First-principles data

| compound | space group | system | method | remark | result | experimental value |
|---|---|---|---|---|---|---|
| NiGe2 | Cmce | axes c < b < a | r2SCAN | - | unit-cell edge length a 10.800 Å; b-axis lattice constant 5.739 Å; unit-cell parameter c 5.732 Å | a = 10.83, b = 5.763, c = 5.762 Å (on the paper's own axes) |
| amorphous InGaZnO4 | - | In atom (neighbours O at 2.13, 2.13, 2.14 and 2.16 Å; H at 1.78 Å; nearest metal Zn at 2.99 Å; 1.78 Å from the defect) at an O vacancy holding two H (charge 0; as two H on metals; the missing O was bonded to 1 In, 1 Ga and 1 Zn; nearest metals Ga at 1.9 Å, Zn at 2.3 Å, In at 2.5 Å, Ga at 2.8 Å and Ga at 3.1 Å) | r2SCAN | not checked against measurements; a learned potential made the glass; includes a lasting rearrangement of the glass; with the core hole its sign may differ | initial-state ΔBE(In 1s) vs. the In mean in the defect-free film 0.37 eV; initial-state contribution to the In 1s binding energy shift, referenced to the same atom with no defect present -0.36 eV | - |